HSE06+D3 run on ZrSe2Br2 (C2/m, #12) finished: computed minimum vertical band gap = 2.088 eV
MACE-MPA-0 (machine-learned potential) run on Ti2ZrMo2 (R-3m) finished: C44 = 56.93 GPa, Poisson's ratio (Hill) = 0.353, speed of sound (longitudinal, polycrystalline) = 5.377 km/s, aggregate shear-wave velocity V_S = 2.562 km/s, Debye temperature Θ_D from the average sound velocity = 330.9 K
WC run on ZnAlAsS (R3m, #160), -3.6% biaxial strain in the (0001) plane, other dimensions held finished: computed bandgap energy = 1.48 eV
r²SCAN run on ScHOSe (P21/m), on the lattice of YHOSe finished: mean nearest-neighbour distance = 1.739 Å, average Sc-site bond length (3 nearest neighbors) = 2.291 Å
HSE06 run on SrCuSeF (P4/nmm, #129), +2% uniaxial strain along [110], other dimensions held finished: computed bandgap energy = 2.32 eV; vs measured: SrCuSeF (P4/nmm): band gap 2.8 eV (film, UV-vis-NIR optical transmission)
HSE06 run on Ta2Si (I4/mcm, #140), -1.2% biaxial strain in the (110) plane finished: lowest ω_opt(Γ) (< 0 if imaginary) = 110.4 cm⁻¹
BLYP run on ZnGaNO (Pca2_1, #29) (remark: doubtful: it includes the strain energy of another functional's geometry) finished: formation energy per atom = -1.14 eV atom⁻¹
LDA run on RbCsPdC2 (P3m1, #156) finished: atomic volume = 25.7 A^3/atom
HSE06 run on Hg2Zn5S5Te2 (R3m, #160) finished: atomic volume = 24.1 A^3/atom
r²SCAN+D3(BJ)-ATM+SOC run on Nb2Au (P-1, #2) finished: average DOS within approximately ±0.4 eV of the Fermi level = 0.849 states/eV per atom
rVV10 run on γ-InSe (R3m, #160), -3% uniaxial strain along [1-100] finished: strain energy per atom = 4.306 meV per atom, uniaxial stress (+ tensile, − compressive) = -1.490 GPa
PET-MAD-S 1.6 (machine-learned potential) run on Ti2PtPdGa2 (P-6m2) finished: lowest ω_opt(Γ) (< 0 if imaginary) = 74.72 cm⁻¹
PBEsol run on CoNbVO6 (P1, #1) finished: formation energy per atom = -2.08 eV atom⁻¹
PBEsol run on ordered MgScMo0.5W0.5O4 (C2/m, #12), +1.5% uniaxial strain along [010] (remark: not the ground state) finished: uniaxial stress (+ tensile, − compressive) = 3.056 GPa
PET-OMat-S (machine-learned potential) run on SrPtCuZn (R3m, #160), +2.4% uniaxial strain along [1-100] finished: lowest ω_opt(Γ) (< 0 if imaginary) = 63.14 cm⁻¹
PET-OMat-S (machine-learned potential) run on D019 MoIr3, +1.5% biaxial strain in the (0001) plane finished: strain energy per atom = 11.17 meV per atom, mean biaxial stress (tension positive) = 8.512 GPa
HSE06 run on CsYS2 (R-3m, #166) finished: computed bandgap energy = 3.10 eV
rSCAN run on Ba3Zn2 (P-3m1, #164) (remark: doubtful: it includes the strain energy of another functional's geometry) finished: formation energy per atom = -0.08 eV atom⁻¹
PBEsol run on Ru3Pt (Pm-3m) finished: B_0 = 335 GPa
PBEsol+SOC run on Au2TiAl (P4/mmm) finished: net spin moment = 0.21 μ_B/atom
HSE06 run on Cd3In2GaP3Se3 (Cm), at 3 GPa (remark: without LO-TO splitting) finished: highest optical phonon frequency at Γ = 372 cm⁻¹
r²SCAN run on Sr2CaAu (Amm2, #38) finished: average DOS within approximately ±0.2 eV of the Fermi level = 0.684 states/eV per atom, mean Fermi speed = 3.802 10⁵ m/s, orientationally averaged unscreened plasma frequency = 2.848 eV, ⟨ρλ⟩ (orientational average) = 27.79 10⁻¹⁶ Ω m²
CHGNet 0.3.0 (machine-learned potential) run on Nb2GaC MAX phase (P6_3/mmc, #194), +0.8% biaxial strain in the (10-10) plane finished: lowest ω_opt(Γ) (< 0 if imaginary) = 21.58 cm⁻¹
r²SCAN run on Cu2ZnPbO4 (C2/m, #12) finished: average Pb-site bond length (6 nearest neighbors) = 2.211 Å